Calculated properties

Q: What does DFT (r2SCAN) give for UBa2Na2O2S4 (P-1)?
A: The calculated Kane energy parameter of the lowest vertical band-to-band transition is 0.00 eV.

Q: What does r2SCAN+rVV10 give for Li2Sn5 (P4/mbm)?
A: The net magnetization is 0.00 μB/atom.

Q: What does DFT (r2SCAN) give for Ga3PdSr (Cmcm)?
A: The room-temperature resistivity is 21.9 uOhm cm.

Task: estimate the DFT (r2SCAN) result for Al3ZnLi4 (P-4m2).
Answer: net magnetization 0.00 μB/atom

Q: What does DFT (r2SCAN) give for ZnCaB2 (R3m)?
A: The E_f is 0.03 eV/atom.

Task: estimate the DFT (r2SCAN) result for YCo3O6 (C2/m).
Answer: net magnetization 0.00 μB/atom

Q: What does r2SCAN+D4 give for LuOI (Cmcm)?
A: The E_f is -2.89 eV/atom.

Task: estimate the Boltzmann equation in PET-MAD, on a structure that the potential relaxed and DFT didn't result for CaCrO4 (I41/amd) (temperature: 300).
Answer: Tr(κL)/3 at 300 K (BTE, ML interatomic potential) 4.95 W m⁻¹ K⁻¹, lattice thermal conductivity along the most conductive direction at 300 K from the Boltzmann transport equation with a machine-learned potential 6.66 W m⁻¹ K⁻¹, lattice contribution to the thermal conductivity at 300 K, minimized over direction (Boltzmann equation, ML interatomic potential) 4.10 W m⁻¹ K⁻¹, anisotropy factor κ_lat(max)/κ_lat(min) at T = 300 K from the BTE with MLIP force constants 1.63, isotropic average of κl at 300 K in the absence of isotopic disorder (MLFF-based Boltzmann transport calculation) 4.98 W m⁻¹ K⁻¹ and average phonon broadening relative to mode frequency at 300 K from the BTE with a machine-learning force field 2.8 %

Q: What does DFT (r2SCAN) give for Cu2ZrCl6 (P-3)?
A: The electronic dielectric permittivity εel (r2SCAN meta-GGA) is 4.68.

Q: What does DFT (r2SCAN) give for ReBi2LuO8 (Cm)?
A: The cell volume per atom is 19.4 Å³ per atom.

Q: What does DFT (r2SCAN) give for Rb2LiAlF6 (R-3m)?
A: The calculated density is 3.87 g/cm^3, the energy above the convex hull of competing phases is 13 meV/atom and the cohesive energy Ec is 4.65 eV/atom.

Task: estimate the DFT (r2SCAN) result for LaSbO (P4/nmm).
Answer: net magnetization 0.00 μB/atom

Measurements on PbBr2 (Pnma) find a band gap of 4.1 eV (8 K, two-photon excitation spectroscopy).
Task: estimate the r2SCAN+rVV10 result for PbBr2 (plumbous bromide) (Fm-3m).
Answer: calculated smallest direct band-gap energy Eg,dir 3.41 eV

Task: estimate the r2SCAN+rVV10 result for V3K5F20 (P-1).
Answer: calculated smallest direct band-gap energy Eg,dir 1.78 eV

As measured, CuGaSe2 (I-42d) has an electronic permittivity of 7.3 (298 K, from refractive index squared), a size of the birefringence of 0.007 (ne > no) and a refractive index of 2.72 (chalcopyrite).
Q: What does an independent-particle absorption spectrum (r2SCAN, shifted to HSE06's gap) give for chalcopyrite CGSe (I-42d)?
A: The ε∞ (IPA) is 8.16, the IPA birefringence Δn(0) in the static limit is 0.010, the independent-particle refractive index in the long-wavelength limit is 2.86, the polarization-dependent absorption edge shift is 0.11 eV and the calculated offset of the absorption edge above Eg is 0.09 eV.

Task: estimate the DFT (r2SCAN) result for CuBaCl (P4/nmm).
Answer: E_f -1.07 eV/atom

Q: What does DFT (r2SCAN) give for YPd2B2C (yttrium palladium borocarbide) (I4/mmm)?
A: The cell volume per atom is 12.7 Å³ per atom.

Task: estimate the PBEsol, harmonic result for CdTi3B4 (R-3m).
Answer: softest optical mode frequency at q = 0 in GGA-PBEsol (negative if unstable) 79 1/cm, highest Γ-point phonon frequency without LO-TO splitting (PBEsol) 915 1/cm, PBEsol-calculated frequency of the lowest-lying cell-doubling phonon (negative for an unstable mode) 36 1/cm, PBEsol minimum phonon frequency ω_min (negative if imaginary, otherwise set to 0) 0 1/cm, highest phonon frequency calculated with PBEsol 916 1/cm and centroid of the PBEsol phonon density of states 455 1/cm

Q: What does DFT (r2SCAN) give for TaNa3Se4 (I-43m)?
A: The E_f is -1.16 eV/atom.

Q: What does DFT (r2SCAN) give for InKI2 (P4/mmm)?
A: The E_f is -1.06 eV/atom.

Q: What does hybrid DFT (HSE06) give for TlSr2AsTe4 (Cm)?
A: The calculated Eg is 1.29 eV.

Task: estimate the DFT (r2SCAN) result for CeThN2Te (Cmmm).
Answer: net magnetization 0.00 μB/atom

Q: What does the Bethe-Salpeter equation (on r2SCAN's bands) give for RbSbO2 (C2/c)?
A: The S1 exciton binding energy (BSE) is 0.680 eV and the E(S1) − E(T1) is 394.4 meV.

Q: What does r2SCAN+rVV10 give for SnCs4SiP4 (C2)?
A: The cell volume per atom is 38.7 Å³ per atom.

Q: What does r2SCAN+rVV10 give for MgInCl3 (Pnma) (gap: G0W0, wavelength: 230, thickness: 500)?
A: The calculated Kane energy parameter of the lowest vertical band-to-band transition is 1.44 eV.

Q: What does DFT (r2SCAN) give for SnPtLi (F-43m)?
A: The volume-normalized absorption cross-section of a small spherical particle in water, averaged over λ = 700–1350 nm is 2.6 μm² per μm³ and the volume-normalized absorption cross-section of a small spherical particle in water, averaged over λ = 400–700 nm is 35.5 μm² per μm³.

Task: estimate the r2SCAN+rVV10 result for CaCu2S2 (P-3m1).
Answer: wavenumber of the softest optical phonon 76 1/cm, highest phonon frequency at Γ with the non-analytical term correction 334 1/cm and ν(Cu) for oscillation in unison with its own images 107 1/cm

Task: estimate the Boltzmann equation in r2SCAN+rVV10 result for Pt3Rb2Se4 (Fmmm) (temperature: 300).
Answer: Tr(κL)/3 at 300 K from DFT (r2SCAN) and the Boltzmann transport equation 1.50 W m⁻¹ K⁻¹

Task: estimate the DFT (r2SCAN) result for CuBa2PO (P6_3/mmc).
Answer: calculated density 5.70 g/cm^3, energy above the convex hull of competing phases 26 meV/atom and cohesive energy Ec 4.45 eV/atom

Task: estimate the r2SCAN+rVV10 result for ZnHg2Cl4 (Pnma).
Answer: cell volume per atom 29.5 Å³ per atom

Q: What does r2SCAN+D4 give for NOF3 (trifluoroamine oxide) (Pnma)?
A: The cell volume per atom is 13.4 Å³ per atom.

Q: What does DFT (r2SCAN) give for NbTaNaSe4 (P3m1)?
A: The signed spin polarisation of the current (majority +, minority −) is 0.0 %, the ħω_p (minimum over directions) is 1.17 eV, the ωp (maximum over directions) is 2.72 eV, the ρλ product is 28.4 10⁻¹⁶ Ω m², the (ρλ)_min (best transport axis) is 21.4 10⁻¹⁶ Ω m² and the resistivity scaling figure of merit ρ0 × λ (worst axis) is 83.9 10⁻¹⁶ Ω m².